Crystal & Space group & System & Theory & Remark & Volume [Å³/atom] & lab value \\
\hline
RaSrSTe & R3m & +1% uniaxial strain along [0001] & DFT (r2SCAN) & - & 37 & - \\
cubic cesium hexaiodoplatinate(IV) (Cs2PtI6) & Fm-3m & - & BLYP & - & 49 & volume = 38.59 Å³/atom (diffraction) \\
hexagonal Sc5In & P-62m & - & PET-OMat-S (machine-learned potential) & - & 24 & - \\
orthorhombic NiCuGa & Amm2 & - & DFT-PBEsol & - & 14 & - \\
CdZnSeTe & I212121 & at 2 GPa & CHGNet 0.3.0+D3(BJ) (machine-learned potential) & doubtful: it relaxed to a cell whose proportions differ from the given one's by over 8% & 27 & - \\
C15 Laves phase TaV2 & - & - & mBEEF & - & 15 & volume = 15.29 Å³/atom (diffraction) \\
orthorhombic Sc2S2Te & Immm & (100)-plane biaxial strain: +4.5% & DFT (r2SCAN) & - & 27 & - \\
rhombohedral lead hafnium oxide (PbHfO3) & R3c & - & DFT-PBEsol & - & 14 & PbHfO3 (Pbam): volume = 14.12 Å³/atom (diffraction) \\
orthorhombic Ti2Hf2CN3 & Imm2 & - & PET-OMat-S (machine-learned potential) & - & 11 & - \\
tetragonal HfCo2Au & P4/mmm & - & MS-B86bl & - & 14 & - \\
tetragonal LaAgSb2 & P4/nmm & - & r2SCAN+rVV10 & - & 26 & - \\
orthorhombic nickel monogermanide & Pnma & under uniaxial strain of +2% in the [001] direction & PET-OMAD-S (machine-learned potential) & - & 13 & unstrained NiGe (Pnma): volume = 13.40 Å³/atom (diffraction) \\
tetragonal HfTa3Nb4 & P4/mmm & - & DFT-PBEsol & - & 18 & - \\
cubic AgIn2 & Fm-3m & - & hybrid DFT (HSE06) & - & 25 & AgIn2 (I4/mcm): volume = 22.17 Å³/atom (diffraction) \\
cubic PdZn7 & Fm-3m & - & PET-OMAD-S (machine-learned potential) & - & 14 & - \\
monoclinic ordered InSbSe0.5S0.5Te2 & Cm & - & r2SCAN+D3(BJ) & - & 30 & - \\
tetragonal ScRhCu2 & I4/mmm & - & r2SCAN-L & - & 14 & - \\
rhombohedral ordered Hg0.5Zn0.5S0.5Se0.5 & R3m & - & PET-MAD-S 1.6 (machine-learned potential) & - & 24 & - \\
MgCd2Hg2Se5 & I-4m2 & -3.6% uniaxial strain along [110] & MACE-MPA-0 (machine-learned potential) & - & 30 & - \\
trigonal HfMoSe3Te & P3m1 & - & vdW-DF-cx & - & 23 & - \\
tetragonal Nb4CoIr3 & I4/mmm & - & HSE12s & - & 15 & - \\
trigonal La3YAl8 & P3m1 & - & PET-OMat-S (machine-learned potential) & - & 22 & - \\
tetragonal AcAgOS & P4/nmm & - & MACE-MPA-0+D3(BJ) (machine-learned potential) & - & 19 & - \\
tetragonal Pb4GeS3Se2 & I4mm & - & DFT (r2SCAN) & - & 27 & - \\
Co2NiAl3 & P4/mmm & - & vdW-DF3-opt2 & - & 12 & - \\
ZrNb2Pd3Zn6 & Imm2 & - & PET-MAD-S 1.6 (machine-learned potential) & - & 15 & - \\
Co4HfTiSi4 & Cmmm & - & MACE-MPA-0 (machine-learned potential) & - & 13 & - \\
tetragonal ordered In0.25Ga0.5Al0.25As & I-4 & - & vdW-DF-cx & - & 25 & - \\
tetragonal ordered Sr0.8Ba0.2O & I4/mmm & - & DFT (r2SCAN) & - & 18 & - \\
orthorhombic BaSnZnSb2 & Cmc2_1 & - & PET-MAD-S 1.6 (machine-learned potential) & - & 31 & - \\
monoclinic Sr4MnPdO6 & C2/m & - & PET-OMat-S (machine-learned potential) & - & 16 & - \\
tetragonal ordered Sn0.5Ge0.25Si0.25 & P-4m2 & (001)-plane biaxial strain: -1.5% & DFT-PBEsol & - & 27 & - \\